Calculated properties

Compound	Symmetry	System	Functional	Remark	Result	expt.
Fe<sub>5</sub>Ir<sub>4</sub>	I4/mmm	+2.4% shear, axes [110] and [001]	HSE06	not the ground state	density of states N(E) averaged over approximately E<sub>F</sub> ± 0.2 eV 0.422 states/eV per atom; spin polarization P close to the Fermi level 7.61 %; maximum local spin moment 3.253 Bohr magnetons	-
TiTaFeCo	F-43m	-2% biaxial strain parallel to (001)	LDA	-	magnetic moment 0.15 μB per atom	-
Pt	Fm-3m	-	r2SCAN	-	mean atomic volume 15.4 A^3/atom	volume 15.08 Å³/atom (diffraction)
C<sub>7</sub>H<sub>4</sub>BrNO	P2<sub>1</sub>	at 2 GPa	r²SCAN0	-	computed band gap 4.25 eV	-
MoCr<sub>4</sub>Al	F-43m	uniaxially strained by +0.75% along [110]	MS1	-	mean atomic volume 12.5 A^3/atom	-
Al2GaN2As	I4mm	-	r2SCAN	doubtful: the result may have an error that comes from the set-up or the analysis	reflectivity at 589 nm 14.24 %; refractive index at a wavelength of 589 nm 1.716; extinction coefficient at 589 nm 0.792	-
Ba<sub>3</sub>Sr<sub>3</sub>Pb<sub>2</sub>SbGe<sub>3</sub>	C2	-1% biaxial strain parallel to (010)	r2SCAN	-	mean atomic volume 34.4 A^3/atom	-
Zr<sub>3</sub>Ni<sub>4</sub>Ge<sub>4</sub>	Immm	-1.2% biaxial strain parallel to (001)	r2SCAN	-	longest Ge bond length in the first coordination shell 2.863 Å; strain component in the direction normal to (001) 0.791 %	-